First-principles data

crystal	space group	system	functional	remark	result	measured
RhRu5	C2/m	(100) facet, slab thickness = 19.6 Å	PBEsol	-	density of states within about 0.2 eV of the Fermi level 1.160 states/eV per atom	-
Si2GeC	P-4m2	-	rSCAN	-	density of states within about 0.4 eV of the Fermi level 0.165 states/eV per atom	-
InKTe2	I4/mcm	(101) facet, slab thickness = 8.5 Å	PBE	-	electron affinity 3.40 eV	-
tetragonal strontium titanium trioxide	I4/mcm	(100) facet, slab thickness = 11.0 Å	rev-vdW-DF2	-	ionization energy 6.48 eV	SrTiO3 (cubic perovskite, Pm-3m): ionisation energy = 7.5 eV ((001) face, photoelectron spectroscopy)
TaAlLi4O6	Amm2	(010) facet, slab thickness = 5.2 Å	LDA	doubtful: it includes the strain energy of another functional's geometry	surface energy 0.76 J/m2	-
ordered Sn0.25Ge0.75	R3m	(11-20) facet, 6.3 Å film with H-terminated surfaces	PBEsol	-	ionization energy 4.60 eV	-
Hg4Te3Se	P-43m	-	r2SCAN	-	lattice constant a 6.483 Å	-
AlNbHfC	P-3m1	-	PBE	-	energy of formation -0.65 eV/atom	-